Calculated properties

At the PET-OMAD-S (machine-learned potential) level, C2 Nb1 Ta3 (space group No. 6) shows a volume of 13.6 Å³ per atom. According to DFT (PBEsol), Ag1 Ga3 Li2 O6 (space group No. 12) has a volume of 11.3 Å³ per atom. According to MACE-MPA-0 (machine-learned potential), CsMg2Cd2P3 (space group R-3m) has a shear modulus (Hill average) of 20.29 GPa, a Young's modulus (Hill average) of 51.45 GPa, an elastic constant C11 of 78.20 GPa, an elastic constant C12 of 39.67 GPa, an elastic constant C13 of 13.80 GPa and an elastic constant C33 of 55.28 GPa. According to DFT (PBEsol), Ba2 Mn1 O2 Sb2 Zn2 (space group No. 139) has a volume of 20.5 Å³ per atom. At the DFT (PBEsol) level, Li2 Na1 S1 Se8 (space group No. 44) shows a computed band gap of 0.00 eV. According to HSE06 hybrid DFT, Ag1 Si2 Sr1 Zn2 (space group No. 164) (remark: without LO-TO splitting) has a highest zone-center phonon of 269 cm⁻¹. At the PET-OMat-S (machine-learned potential) level, Ag2 Ba1 Si2 (space group No. 139) ((110) in-plane biaxial strain of +2%) (remark: without LO-TO splitting) shows a highest zone-center phonon of 325 cm⁻¹. According to WC, Ag1 Cu5 (space group No. 123) ([110] axis strained uniaxially by +0.75%) has a density of states within about 0.2 eV of the Fermi level of 0.295 states/eV per atom, an energy relative to the unstrained cell of 0.184 meV/atom and a uniaxial stress, positive in tension of 0.314 GPa. According to SevenNet-l3i5 (machine-learned potential), Al1 In1 Zr6 (space group No. 200) has a lowest optical phonon at the zone centre (negative if imaginary) of 60.46 cm⁻¹. According to HSE06 hybrid DFT, Au3 Zn1 (space group No. 221) has a volume of 16.8 Å³ per atom. In experiments on Au3 Zn1 (Cmce), the volume is 16.26 Å³/atom (diffraction). According to DFT-LDA, Ge6 Hf1 Ta1 Ti1 (space group No. 3) (remark: doubtful: it includes the strain energy of another functional's geometry) has an energy of mixing from TiTa2Ge6 and TiHf2Ge6 in the C222 structure of -6.222 meV/atom. At the r2SCAN meta-GGA level, Br4 I2 In1 Tl1 Zn1 (space group No. 5) shows a computed smallest direct gap of 2.523 eV.